Simulation summary

Mg3Al (space group Pm-3m, cubic) by DFT-PBEsol -> elastic constant C44 28.21 GPa, Poisson's ratio (Hill average) 0.275, longitudinal speed of sound in a polycrystal 6.287 km/s, transverse speed of sound in a polycrystal 3.501 km/s, elastic Debye temperature 423.2 K
BaCaNb2O6 (space group P4/mmm, tetragonal) by SevenNet-0 (machine-learned potential) -> elastic constant C44 39.49 GPa
CoPdNi (space group P3m1) by EAM (force field) -> elastic constant C44 49.02 GPa, Poisson's ratio (Hill average) 0.344, longitudinal speed of sound in a polycrystal 4.873 km/s, transverse speed of sound in a polycrystal 2.377 km/s, elastic Debye temperature 342.1 K
Zr2TaNbN4 (space group P-6m2, hexagonal) by PET-OMat-S (machine-learned potential) -> elastic constant C44 120.5 GPa
bcc Ta, at a pressure of 2 GPa by revPBE -> elastic constant C44 81.47 GPa, Poisson's ratio (Hill average) 0.342, longitudinal speed of sound in a polycrystal 4.220 km/s, transverse speed of sound in a polycrystal 2.070 km/s, elastic Debye temperature 262.3 K [observed: Ta (Im-3m) at ambient pressure: C44 82 GPa (single crystal, 300 K), Poisson's ratio 0.34 (polycrystal, 295 K), longitudinal speed of sound 4.1 km/s (polycrystal, 293 K), transverse speed of sound 2 km/s (293 K); Ta (bcc, Im-3m) at ambient pressure: Debye temperature 230 K (calorimetric)]
KSbV2O8 (space group R-3, rhombohedral) by PET-OMat-S (machine-learned potential) -> elastic constant C44 18.17 GPa, Poisson's ratio (Hill average) 0.040, longitudinal speed of sound in a polycrystal 3.994 km/s, transverse speed of sound in a polycrystal 2.764 km/s, elastic Debye temperature 349.3 K
InScB2S6 (space group R-3, rhombohedral) by PET-OMat-S+D3(BJ) (machine-learned potential) -> elastic constant C44 30.78 GPa, Poisson's ratio (Hill average) 0.312, longitudinal speed of sound in a polycrystal 6.033 km/s, transverse speed of sound in a polycrystal 3.154 km/s, elastic Debye temperature 393.7 K
In2AlPSb2 (space group P3m1, trigonal) by PW91 (remark: doubtful) -> elastic constant C44 22.80 GPa, Poisson's ratio (Hill average) 0.278, Vickers hardness (empirical estimate) 3.645 GPa, longitudinal speed of sound in a polycrystal 4.088 km/s, transverse speed of sound in a polycrystal 2.267 km/s, elastic Debye temperature 238.6 K
PtMg2 (space group Fm-3m) by DFT-PBEsol -> elastic constant C44 23.37 GPa, Poisson's ratio (Hill average) 0.340, longitudinal speed of sound in a polycrystal 4.034 km/s, transverse speed of sound in a polycrystal 1.987 km/s, elastic Debye temperature 244.6 K
ZrNb4VN6 (space group P3m1, trigonal) by PET-OMat-S (machine-learned potential) -> elastic constant C44 136.9 GPa
Hg5S2Se3 (space group I-4m2, tetragonal) by DFT-PBE (remark: doubtful) -> elastic constant C44 20.73 GPa, Poisson's ratio (Hill average) 0.361, longitudinal speed of sound in a polycrystal 2.937 km/s, transverse speed of sound in a polycrystal 1.370 km/s, elastic Debye temperature 149.0 K
Cu2ZnGeTe4 (space group I-42m) by DFT-r2SCAN -> elastic constant C44 35.57 GPa, Poisson's ratio (Hill average) 0.292, longitudinal speed of sound in a polycrystal 3.872 km/s, transverse speed of sound in a polycrystal 2.098 km/s, elastic Debye temperature 231.8 K
wurtzite AlP (space group P63mc) by GFN1-xTB (tight binding) -> elastic constant C44 30.41 GPa, Poisson's ratio (Hill average) 0.271, Vickers hardness (empirical estimate) 5.563 GPa, longitudinal speed of sound in a polycrystal 7.236 km/s, transverse speed of sound in a polycrystal 4.058 km/s, elastic Debye temperature 483.5 K [observed: AlP (F-43m): Debye temperature 687 K (300 K); AlP (zincblende, F-43m): Vickers hardness 9.4 GPa]
LaTiSc2O6 (space group P-3m1) by SevenNet-0 (machine-learned potential) -> elastic constant C44 61.97 GPa, Poisson's ratio (Hill average) 0.379, longitudinal speed of sound in a polycrystal 6.447 km/s, transverse speed of sound in a polycrystal 2.849 km/s, elastic Debye temperature 401.8 K
CuPt-ordered Ga2PAs (space group R3m) by GFN1-xTB (tight binding) -> elastic constant C44 30.59 GPa, Poisson's ratio (Hill average) 0.271, Vickers hardness (empirical estimate) 5.147 GPa, longitudinal speed of sound in a polycrystal 4.966 km/s, transverse speed of sound in a polycrystal 2.784 km/s, elastic Debye temperature 323.6 K
Na2TaNbO6 (space group R3, rhombohedral) by SevenNet-0 (machine-learned potential) -> elastic constant C44 40.35 GPa, Poisson's ratio (Hill average) 0.300, longitudinal speed of sound in a polycrystal 5.675 km/s, transverse speed of sound in a polycrystal 3.035 km/s, elastic Debye temperature 436.1 K
CsCl-type CdAg by RPBE -> elastic constant C44 39.20 GPa, Poisson's ratio (Hill average) 0.388
Al4PAs2Sb (space group P3m1, trigonal), using the Ga4PAs2Sb cell parameters by MACE-MPA-0+D3(BJ) (machine-learned potential) -> elastic constant C44 30.49 GPa, Poisson's ratio (Hill average) 0.315, longitudinal speed of sound in a polycrystal 5.883 km/s, transverse speed of sound in a polycrystal 3.057 km/s, elastic Debye temperature 354.8 K
Ba2SrTi3O9 (space group P3m1) by MACE-MPA-0+D3(BJ) (machine-learned potential) -> elastic constant C44 49.40 GPa, Poisson's ratio (Hill average) 0.275, longitudinal speed of sound in a polycrystal 6.192 km/s, transverse speed of sound in a polycrystal 3.452 km/s, elastic Debye temperature 489.8 K
Na4HgSb2 (space group R-3m, rhombohedral) by PET-OMat-S (machine-learned potential) -> elastic constant C44 2.98 GPa, Poisson's ratio (Hill average) 0.295, longitudinal speed of sound in a polycrystal 2.697 km/s, transverse speed of sound in a polycrystal 1.455 km/s, elastic Debye temperature 148.4 K
Ga2ScAlO6 (space group R3, rhombohedral) by MACE-MPA-0 (machine-learned potential) -> elastic constant C44 75.03 GPa, Poisson's ratio (Hill average) 0.301, longitudinal speed of sound in a polycrystal 7.683 km/s, transverse speed of sound in a polycrystal 4.096 km/s, elastic Debye temperature 629.9 K
lonsdaleite (C) by GFN1-xTB (tight binding) -> elastic constant C44 444.9 GPa
TiTaCo6 (space group P4/mmm, tetragonal) by EAM (force field) -> elastic constant C44 99.14 GPa, Poisson's ratio (Hill average) 0.336, longitudinal speed of sound in a polycrystal 5.335 km/s, transverse speed of sound in a polycrystal 2.649 km/s, elastic Debye temperature 381.5 K
Sr2GaSbO6 (space group P4/mmm) by MACE-MPA-0 (machine-learned potential) -> elastic constant C44 82.86 GPa, Poisson's ratio (Hill average) 0.242, longitudinal speed of sound in a polycrystal 6.509 km/s, transverse speed of sound in a polycrystal 3.797 km/s, elastic Debye temperature 534.8 K
fcc Cu by DFT-PBE -> elastic constant C44 81.92 GPa [observed: C44 75.4 GPa (at room temperature, by averaging published measurements, on single crystals)]
rhombohedral GeSe by DFT-PBEsol -> elastic constant C44 45.79 GPa, Poisson's ratio (Hill average) 0.214, longitudinal speed of sound in a polycrystal 4.131 km/s, transverse speed of sound in a polycrystal 2.492 km/s, elastic Debye temperature 294.0 K
HfZrGe2O8 (space group I-4, tetragonal) by SevenNet-l3i5+D3(BJ) (machine-learned potential) -> elastic constant C44 71.99 GPa, Poisson's ratio (Hill average) 0.326, longitudinal speed of sound in a polycrystal 6.863 km/s, transverse speed of sound in a polycrystal 3.485 km/s, elastic Debye temperature 530.3 K
Sc4Ga3AlN8 (space group P-4, tetragonal) by PET-MAD-S 1.6 (machine-learned potential) -> elastic constant C44 85.13 GPa, Poisson's ratio (Hill average) 0.330, longitudinal speed of sound in a polycrystal 7.565 km/s, transverse speed of sound in a polycrystal 3.811 km/s, elastic Debye temperature 544.9 K
CdHgZnSe3 (space group P3m1, trigonal) by DFT-PBE -> elastic constant C44 14.62 GPa, Poisson's ratio (Hill average) 0.342, longitudinal speed of sound in a polycrystal 3.360 km/s, transverse speed of sound in a polycrystal 1.647 km/s, elastic Debye temperature 181.4 K
Mg2Pt3O8 (space group P63mc) by PET-OMAD-S (machine-learned potential) -> elastic constant C44 44.50 GPa, Poisson's ratio (Hill average) 0.311, longitudinal speed of sound in a polycrystal 4.978 km/s, transverse speed of sound in a polycrystal 2.606 km/s, elastic Debye temperature 386.4 K
Sc5Al3N8 (space group R-3m, rhombohedral) by SevenNet-l3i5+D3(BJ) (machine-learned potential) -> elastic constant C44 117.5 GPa, Poisson's ratio (Hill average) 0.268, longitudinal speed of sound in a polycrystal 9.318 km/s, transverse speed of sound in a polycrystal 5.244 km/s, elastic Debye temperature 804.9 K
Tl3SbO3 (space group R3m) by DFT-PBEsol -> elastic constant C44 -1.40 GPa